Task: estimate the PBE result for ordered Hg0.4Zn0.6Se0.2Te0.8 (space group Imm2, #44) (-3% biaxial strain parallel to (001)) (remark: doubtful).
Answer: energy relative to the unstrained cell 9.500 meV/atom

Q: What does r2SCAN+D3(BJ) give for ordered SnS0.5Se1.5 (space group P-3m1, #164) (+2% [1-100] uniaxial strain)?
A: The mean electron mass is 0.30 m_e.

In the lab, unstrained O2Ti (P42/mnm) shows a volume of 10.41 Å³/atom (diffraction).
Q: What does MACE-MPA-0 (machine-learned potential) give for O2Ti (space group P3121, #152) (+2.4% biaxial strain parallel to (0001))?
A: The volume is 20.4 Å³/atom.

Task: estimate the PBEsol result for GeN8Si4Ti (space group F-43m, #216) (remark: doubtful).
Answer: mean electron mass 2.00 m_e

Q: What does r2SCAN give for Cs2Ge2Ni2O7 (space group P-31m, #162)?
A: The largest spin moment on one atom is 1.700 μB.

Task: estimate the PBE result for ordered PbSi0.5Ge1.5 (space group P3m1, #156).
Answer: density of states within about 0.2 eV of the Fermi level 0.163 states/eV per atom

Q: What does PBEsol give for AgCrSe4Zr (space group P2/m, #10)?
A: The volume is 22.5 Å³/atom.

Q: What does PBEsol give for AuCu3-type ScIn3 (space group Pm-3m) (-1% biaxial strain in the (111) plane)?
A: The energy relative to the unstrained cell is 1.813 meV/atom and the mean in-plane stress, positive in tension is -1.240 GPa.

Task: estimate the PBE result for B2HfV (space group Pmc21, #26).
Answer: calculated band gap 0.00 eV

Q: What does revPBE give for MnTe (space group P63/mmc, #194) (P = 4 GPa)?
A: The net moment is 0.00 μB/atom.

Q: What does PET-MAD-S 1.6 (machine-learned potential) give for HfMgO6SnZn (space group R3, #146) (+2.4% [0001] uniaxial strain)?
A: The volume is 11.5 Å³/atom.

In experiments on Co (Fm-3m), the volume is 11.17 Å³/atom (diffraction).
Task: estimate the r2SCAN result for Co (space group Fm-3m, #225).
Answer: volume 10.8 Å³/atom

Q: What does SevenNet-0 (machine-learned potential) give for cubic perovskite CdCsF3 (space group Pm-3m, #221)?
A: The volume is 19.1 Å³/atom.

Task: estimate the PBE result for ordered Ca0.5Sr0.5TiO3 (space group Pmm2, #25) (+0.75% [100] uniaxial strain).
Answer: lattice constant a 3.911 Å, lattice constant b 7.755 Å, lattice constant c 4.047 Å, density 4.321 g/cm³, mean distance to the nearest neighbour 2.019 Å and shortest distance from Ca to its first shell of neighbours 2.436 Å

Task: estimate the PBEsol result for As2CoMn (space group Pmn21, #31) (P = 4 GPa).
Answer: density of states within about 0.2 eV of the Fermi level 0.812 states/eV per atom, spin polarisation near the Fermi level -65.69 % and largest spin moment on one atom 1.313 μB

Task: estimate the TASK result for CdGeI4 (space group Pm, #6).
Answer: calculated smallest direct gap 3.056 eV

Task: estimate the PET-OMAD-S (machine-learned potential) result for perovskite BiO3Sr (+3% biaxial strain parallel to (001)).
Answer: energy relative to the unstrained cell 18.71 meV/atom and mean in-plane stress, positive in tension 6.326 GPa

Task: estimate the PBE result for C3Si2Sn (space group Imm2, #44) (remark: doubtful).
Answer: hole mass (harmonic mean over directions) 0.661 m_e

Task: estimate the PBEsol result for BaO3Si (space group Amm2, #38) (under biaxial strain of +2% in the (001) plane, other dimensions fixed).
Answer: mean in-plane stress, positive in tension 5.099 GPa

Task: estimate the LDA result for In4Te2SeS (space group P3m1) (+1.5% biaxial strain in the (0001) plane) (remark: doubtful: the gap is so narrow that the bands may be crossed or inverted).
Answer: calculated smallest direct gap 0.108 eV

Q: What does optB86b-vdW give for HgLiMgPd (space group F-43m, #216)?
A: The density of states within about 0.2 eV of the Fermi level is 0.352 states/eV per atom and the mean Fermi velocity is 9.460 10⁵ m/s.

Task: estimate the r2SCAN result for As3BGa2 (space group P3m1, #156) (+2% biaxial strain parallel to (0001)) (remark: without LO-TO splitting).
Answer: top optical phonon 639 cm-1

Task: estimate the RPBE result for rock-salt ZrN (space group Fm-3m) (remark: without LO-TO splitting).
Answer: top optical phonon 463 cm-1

Q: What does MACE-MPA-0 (machine-learned potential) give for ordered Ga0.5Al0.5N (space group P3m1, #156) (-1% [1-100] uniaxial strain)?
A: The energy relative to the unstrained cell is 0.965 meV/atom and the uniaxial stress, positive in tension is -2.755 GPa.